crystal; symmetry; functional; V/N [Å^3/atom]; observed
ScAlCO; R-3m; PBEsol; 11.5; volume 11.55 Å³/atom (293 K, diffraction)